Calculated properties

According to WC, alabandite (MnS) (remark: not the ground state) has a N(E) within ~0.2 eV of E_F of 0.561 states/eV per atom, an average electron speed at the Fermi level of 5.693 10⁵ m/s, a DOS spin polarization near E_F of -17.13 %, a G_H of 41.89 GPa, a Young's modulus (Voigt–Reuss–Hill average) of 103.9 GPa and an elastic modulus C11 of 161.3 GPa. When it is measured, the C11 is 143 GPa (NaCl structure). According to DFT-PBEsol, SrTiO3 (R3m) has a relative energy vs. the P4mm polymorph of -0.06 meV atom⁻¹. According to DFT (LDA), GaAlNP (R3m) has a lowest optical phonon frequency at Γ (imaginary shown as negative) of 118.7 cm⁻¹. At the DFT-PBE level, Fe2B2Si (Cmcm) shows a magnetic moment of 0.49 μB per atom. At the DFT-HSE06 level, Ba2TiRuO6 (P4/mmm) (+1% (100) biaxial strain) (remark: doubtful) shows a largest single-site spin moment (m_max) of 0.085 μB. At the MACE-MPA-0 (machine-learned potential) level, Cd5PbS5Se (P3m1) (pressurized to 0.5 GPa) shows a volume per atom of 28.0 Å^3/atom. According to DFT-PBE, ordered Ga0.625Al0.375N (Cm) (+2.4% (001) biaxial strain) has a conduction-band effective mass of 0.20 m_0. According to PBE+D3(BJ), CdZnSeTe (P3m1) (+2.25% biaxial strain in the (11-20) plane) has a direction-averaged hole mass m_h (harmonic mean) of 0.169 m_0, an elastic strain energy of 7.168 meV atom⁻¹ and a mean biaxial stress (tension positive) of 1.821 GPa. At the PET-OMat-S (machine-learned potential) level, epsilon-Ag3Sn (Pmmn) (+1.5% strain applied along the [100] axis) shows an elastic strain energy of 0.653 meV atom⁻¹ and an axial stress under uniaxial loading (tensile positive) of 0.702 GPa. At the DFT-r2SCAN level, YbSnWO6 (P4mm) shows a N(E) within ~0.2 eV of E_F of 0.662 states/eV per atom. According to PBE+U, spinel MnIn2O4 has an enthalpy of formation of -2.00 eV per atom. At the DFT-PBE level, Zr3TiS4Se4 (P3m1) (remark: doubtful: the gap is so narrow that the bands may be crossed or inverted) shows a calculated band gap of 0.12 eV. According to rigid-ion Morse (force field), Zr2SiGeO8 (Pmmm) (-0.5% biaxial strain in the (010) plane) has a volume per atom of 10.9 Å^3/atom. According to optB88-vdW, MnFe3Ge8 (C222) has a magnetic moment of 0.36 μB per atom. At the PBEsol+D4 level, KNa2AgO2 (I4mm) shows a lowest optical phonon frequency at Γ (imaginary shown as negative) of 86.80 cm⁻¹. At the PBE+D3(BJ) level, AlVAs2I2 (Amm2) (-1.5% uniaxial strain along [100]) shows a distance from Al to its farthest first-shell neighbor of 2.550 angstrom and an average transverse strain of 0.036 %. According to mBJ, InGa2AlO6 (Cm) (+1.5% (001) biaxial strain) has a calculated band gap of 4.32 eV. At the revPBE level, NiCo2S4 (C2/m) (remark: without LO-TO splitting) shows a highest optical phonon frequency at Γ of 370 cm⁻¹. Experimentally, NiCo2S4 (Fd-3m) has a highest zone-centre phonon of 373 cm⁻¹ (nanostructure, Raman in argon). According to MS2, SnGe2SiO8 (C2/m) has a calculated E_g (direct) of 2.188 eV. According to PBE+U, EuVGe3 (P6_3/mmc) has a lattice constant a of 6.278 angstrom and a unit-cell edge length c of 5.727 angstrom. At the DFT-PBEsol level, HfTi3O8 (P2/m) (-1% biaxial strain in the (001) plane) (remark: doubtful) shows a conduction-band effective mass of 0.84 m_0. At the LAK level, ScInAl2N4 (P2/m) (remark: doubtful: it includes the strain energy of another functional's geometry) shows an enthalpy of formation of -1.06 eV per atom. According to DFT (LDA), Mn2Co2N (Cmmm) (remark: doubtful: it includes the strain energy of another functional's geometry) has an enthalpy of formation of -0.19 eV per atom. According to DFT-PBEsol, SrAl2PbO6 (I-42m) (fixed SrAl2TiO6 cell) has a calculated E_g (direct) of 0.222 eV. According to DFT-PBEsol, MgSiO3 ilmenite (+3% biaxial strain parallel to (0001), zero out-of-plane strain) has an elastic strain energy of 26.41 meV atom⁻¹ and a mean biaxial stress (tension positive) of 15.53 GPa. According to DFT (LDA), Pb2MgSeTe2 (P3m1) (pressurized to 3 GPa) has a G_H of 29.03 GPa, a Young's modulus (Voigt–Reuss–Hill average) of 75.86 GPa, an elastic modulus C11 of 98.15 GPa, an elastic modulus C12 of 39.09 GPa, an elastic modulus C13 of 56.16 GPa and an elastic modulus C33 of 90.80 GPa. At the PET-OMat-S (machine-learned potential) level, LaInGe (P-6m2) (remark: without LO-TO splitting) shows a highest optical phonon frequency at Γ of 201 cm⁻¹. At the DFT-r2SCAN level, EuZn2Sb2 (P-3m1) (pressurized to 6 GPa) (remark: doubtful) shows a N(E) within ~0.2 eV of E_F of 0.224 states/eV per atom and a DOS spin polarization near E_F of 78.47 %. According to mBJ, Zn3CO (R32) has a calculated band gap of 2.20 eV. According to DFT-PBEsol, Y2Mn2S7 (Fd-3m) (spins alternating (001) planes) has a volume per atom of 19.2 Å^3/atom. According to PET-OMat-S+D3(BJ) (machine-learned potential), ordered Hf0.5Zr0.5O2 (Pc) (-3% (001) biaxial strain) has a volume per atom of 11.3 Å^3/atom. According to DFT-PBEsol, Hf2ZrC3 (I4/mmm) (remark: doubtful) has a polarization-averaged intraband plasma energy of 3.139 eV and an ω_p ∥ c of 3.141 eV.